Calculated properties

Task: estimate the PBE+rVV10L result for TaSr2ScO6 (space group Pmm2, #25) (uniaxial strain ε = +1% along [100]).
Answer: calculated smallest direct gap 1.529 eV

Task: estimate the LDA result for SnSi5C6 (space group C2, #5) (P = 20 GPa).
Answer: calculated smallest direct gap 1.488 eV

Task: estimate the r²SCAN result for Cs2SiCl2F4 (space group I4/mmm, #139) (+1% (110) biaxial strain, out-of-plane dimension fixed).
Answer: calculated smallest direct gap 6.168 eV

Task: estimate the PBEsol result for ZrHfBa2O6 (space group P4/mmm, #123).
Answer: calculated smallest direct gap 3.225 eV

Q: What does HSE06@PBE give for K4NaCl5 (space group C2/m) (+2% biaxial strain in the (001) plane)?
A: The calculated smallest direct gap is 6.157 eV.

Experiment gives WMoS2Se2 (alloy, P63/mmc) an optical gap of 1.74 eV (nanostructure, UV-Vis absorbance).
Q: What does r²SCAN+D3(BJ) give for WMoS2Se2 (space group P-6m2) (-1% biaxial strain in the (0001) plane)?
A: The calculated smallest direct gap is 0.789 eV.

Q: What does B3LYP give for AlGaIn2As4 (space group P-42m, #111) (in the In2GaAlSb4 lattice) (remark: doubtful: the run may have ended in a false, metastable or unconverged electronic or spin state)?
A: The calculated smallest direct gap is 0.637 eV.

Task: estimate the PBEsol result for Zn2GeSiN4 (space group P2_1, #4).
Answer: calculated smallest direct gap 2.836 eV

Q: What does HSE06@PBE give for BaB2ZrO6 (space group R-3) (-2% biaxial strain in the (0001) plane)?
A: The calculated smallest direct gap is 6.853 eV.

Q: What does PBE give for a sheet of GeSc2Te4 (uniaxially strained by +2.4% along a shortest lattice vector, transverse dimensions unchanged)?
A: The calculated smallest direct gap is 1.101 eV.

Task: estimate the HSE06 result for PtNa2O2 (space group Immm, #71) (uniaxial strain ε = +1% along [001]).
Answer: calculated smallest direct gap 3.302 eV

Q: What does PBEsol0 give for CdZnAl4O8 (space group F-43m) (at 20 GPa)?
A: The calculated smallest direct gap is 6.263 eV.